[SCAN] rhombohedral Na₃Li(SO₄)₂·6H₂O (No. 161): calculated band gap = 5.9 eV
[PBE+D3] PtSe2 (P-3m1): calculated band gap = 0.0 eV [lab value: PtSe2 (1T, P-3m1): band gap 0.62 eV (film, bilayer, scanning tunneling spectroscopy)]
[HSE06] β-GaLiO₂, on the r2SCAN structure: calculated band gap = 5.1 eV [lab value: band gap 5.6 eV (powder, optical band gap)]
[DD-RSH-CAM with spin-orbit coupling] monoclinic In₆S₇ (No. 11), on the r2SCAN structure: calculated band gap = 0.9 eV [lab value: band gap 0.75 eV (intrinsic dark conductivity)]
[QSGW with the vertex] rock-salt SnTe, on the r2SCAN structure: calculated band gap = 0.4 eV [lab value: band gap 0.18 eV (NaCl type, 300 K)]
[r²SCANh] cubic W₂ZrO₈ (No. 198): calculated band gap = 5.0 eV [lab value: band gap 4.0 eV]
[B3LYP] KB3O5 (P21/c): calculated band gap = 7.1 eV
[r²SCAN0] Ce2O3 (P-3m1), on the r2SCAN+U structure: calculated band gap = 4.1 eV [lab value: band gap 2.4 eV]
[r²SCANh] Cu2O(SO4) (C2/m): calculated band gap = 2.6 eV
[LC-ωPBE] gamma-WAg₂O₄, on the r2SCAN structure: calculated band gap = 8.8 eV [lab value: band gap 3.21 eV (powder, diffuse reflectance)]
[r²SCANh] rhombohedral ScCl₃ (No. 148): calculated band gap = 5.1 eV
[G₀W₀@HSE06] orthorhombic VOCl (No. 59), on the r2SCAN+U+rVV10 structure: calculated band gap = 3.6 eV [lab value: band gap 2.0 eV]
[G₀W₀@HSE06] orthorhombic Ca₁₀Ge₁₆B₆O₅₁ (No. 32), on the r2SCAN structure: calculated band gap = 6.6 eV
[G₀W₀@PBE] LBO (LiB₃O₅), on the r2SCAN structure: calculated band gap = 9.7 eV [lab value: band gap 7.78 eV (298 K, direct)]
[r²SCAN0] monoclinic FeK₂Ge₃Se₈ (No. 4), on the r2SCAN+rVV10 structure: calculated band gap = 3.1 eV [lab value: band gap 1.95 eV (monoclinic)]
[PBE0] double perovskite NbInSr₂O₆ (No. 14): calculated band gap = 6.1 eV
[G₀W₀@HSE06] orthorhombic GaLiS₂, on the r2SCAN structure: calculated band gap = 5.1 eV [lab value: band gap 4.15 eV (orthorhombic Pna21, single crystal, optical absorption)]
[BLYP] matlockite-type PbBrF (remark: it relaxed far from the starting structure): calculated band gap = 2.9 eV
[LDA] pyrochlore Hf₂La₂O₇: calculated band gap = 4.2 eV [lab value: Hf2La2O7 (Fd-3m): band gap 5.6 eV (film, photoconductivity)]
[HSE06+D3] tetragonal Mn₃O₄ (No. 141) (remark: D3 may have made this false): calculated band gap = 2.9 eV
[HSE06+D3] β-SrCN₂: calculated band gap = 4.4 eV
[HISS] Ba2YGaTe5 (Cmc21), on the r2SCAN+rVV10 structure: calculated band gap = 1.3 eV [lab value: band gap 1.08 eV (powder, diffuse reflectance)]
[PBEsol with ACBN0's U's] Sc₂ZnS₄ thiospinel, on the r2SCAN structure: calculated band gap = 1.6 eV [lab value: band gap 2.1 eV (spinel)]
[LC-ωPBE] orthorhombic ZnSb, on the r2SCAN structure: calculated band gap = 4.4 eV [lab value: band gap 0.56 eV (298 K, from conductivity slope or optical absorption edge, not stated which)]